bulk Janus 3R-MoSSe | PBE+D3(BJ) | calculated band gap E_g 0.67 eV [experimental value: MoSSe (Janus 1H monolayer, P3m1): optical gap = 1.75 eV (monolayer, 77 K, photoluminescence)]
tetragonal NbNiAl2 in I-4m2, #119 | PET-OMat-S (machine-learned potential) | G_VRH 46.22 GPa | VRH Young's modulus 124.4 GPa | second-order elastic constant C11 186.6 GPa | second-order elastic constant C12 135.5 GPa | second-order elastic constant C13 99.75 GPa | second-order elastic constant C33 177.2 GPa
monoclinic HfNbO4 in P21/c, #14, (001) surface, 10.6 Å film | PBE | nearest-neighbor distance averaged over all atoms 1.969 Å | film thickness measured between the outermost atomic centers 9.435 Å | shortest interatomic distance 1.872 Å
tetragonal LiFeP in P4/nmm, #129 | PBEsol (remark: doubtful) | density of electronic states g(E) within roughly 0.4 eV on either side of the Fermi level 0.484 states/eV per atom